| Formula | Space group | measured | Method | Result |
|---|---|---|---|---|
| RbH8AlN4 | No. 85 | volume = 10.55 Å³/atom (diffraction) | GGA-PBEsol | mean atomic volume 9 Å3/atom |
| ZrNb2IrSi4 | No. 6 | - | PET-OMat-S (machine-learned potential) | bulk modulus K 171 GPa |